Simulation summary

Q: What does HSE06 give for MoAu₅ in P-62m (remark: doubtful: the run may have ended in a false, metastable or unconverged electronic or spin state)?
A: The net spin moment is 0.19 μB per atom.

Q: What does r2SCAN give for CoNi₆Cu₅ in Immm?
A: The net spin moment is 0.42 μB per atom.

Task: estimate the HSE06 result for CdCoAl₄O₈ in F-43m.
Answer: net spin moment 0.21 μB per atom

Q: What does SCAN+rVV10 give for GdPdBi in P4₂/mmc?
A: The net spin moment is 2.51 μB per atom.

Task: estimate the optPBE-vdW result for TiNbCo₄ in F-43m.
Answer: net spin moment 0.22 μB per atom

Task: estimate the r2SCAN+rVV10 result for VSn₄S₈Se₂ in P3m1.
Answer: net spin moment 0.07 μB per atom

Task: estimate the DSH result for Rb₂MgMnF₆ in P4/mmm (+0.5% biaxial strain in the (001) plane) (remark: not the ground state).
Answer: net spin moment 0.50 μB per atom

Q: What does r2SCAN give for Sc₅MnPd₄ in P4/mmm?
A: The net spin moment is 0.32 μB per atom.

Task: estimate the HSE12s result for CrHfCN in Fdd2.
Answer: net spin moment 0.72 μB per atom

Q: What does PBEsol give for Fe₂Pt₃Pd₇ in C2/m?
A: The net spin moment is 0.76 μB per atom.

Task: estimate the LDA result for FeCo2Ga in Fm-3m (+1.6% biaxial strain in the (001) plane).
Answer: net spin moment 1.23 μB per atom
As measured, unstrained FeCo2Ga (Fm-3m) has a saturation moment per atom of 1.29 μB.

Q: What does r2SCAN give for Fe5CoPd2Ni2 in P4/mmm (+1% biaxial strain in the (001) plane)?
A: The net spin moment is 1.95 μB per atom.

Q: What does HSE06 give for Fe₂Mn₃Pd₄ in C2/m (remark: not the ground state)?
A: The net spin moment is 2.24 μB per atom.

Task: estimate the BEEF-vdW result for GdAu₂Si₂ in P4/nmm.
Answer: net spin moment 1.38 μB per atom

Q: What does PBE0 give for GdBi₂O₄Cl in P4/mmm (-3% biaxial strain in the (001) plane)?
A: The net spin moment is 0.88 μB per atom.

Task: estimate the PBEsol result for CrFe₅Pd₂ in I4/mmm (remark: doubtful).
Answer: net spin moment 0.99 μB per atom

Q: What does rVV10 give for Na2OsCl6 in R-3?
A: The net spin moment is 0.22 μB per atom.

Q: What does LDA (VWN) give for VCuCd₂ in P4/mmm (remark: not the ground state)?
A: The net spin moment is 0.44 μB per atom.

Q: What does optPBE-vdW give for Ce₂NiRh₅B₂ in I4/mmm?
A: The net spin moment is 0.10 μB per atom.

Task: estimate the r2SCAN result for PtNi₅ in P-62m.
Answer: net spin moment 0.68 μB per atom

Q: What does r2SCAN give for CuGaO₂ in Pm?
A: The net spin moment is 0.03 μB per atom.

Task: estimate the PBEsol result for NbCo₂Si in Fm-3m.
Answer: net spin moment 0.41 μB per atom

Q: What does WC give for MnHg₃Se₄ in P-43m (spins alternating (111) planes)?
A: The net spin moment is 0.00 μB per atom.

Q: What does PBEsol give for Fe₅Co₂Ni in Cmm2 (-1% uniaxial strain along [100])?
A: The net spin moment is 2.00 μB per atom.

Q: What does PBEsol+SOC give for CaMnPH in P6₃mc (remark: not the ground state)?
A: The net spin moment is 0.90 μB per atom.

Task: estimate the r2SCAN result for Co₃Au₂AgPb₂ in Amm2.
Answer: net spin moment 0.71 μB per atom

Q: What does r2SCAN+D3(BJ) give for V2Zr2Se7Te in Pm?
A: The net spin moment is 0.20 μB per atom.

Task: estimate the vdW-DF2 result for Mn₂CoSi in F-43m (remark: doubtful).
Answer: net spin moment 0.75 μB per atom

Q: What does MS1 give for IrPO₂F₆ in Cmmm?
A: The net spin moment is 0.20 μB per atom.

Task: estimate the optPBE-vdW result for Ni₂Fe in P2/m (+1.8% shear strain between [010] and [001]).
Answer: net spin moment 1.27 μB per atom
In the lab, unstrained Ni2Fe (alloy, Fm-3m) shows a saturation moment per atom of 1.444 μB (2 K, SQUID).

Q: What does rMS-RPBEl give for Mn₂Fe₃Sn₃ in Pmmm?
A: The net spin moment is 1.78 μB per atom.

Task: estimate the r2SCAN result for Sr₂Rh₄NiP₃ in P-4m2.
Answer: net spin moment 0.08 μB per atom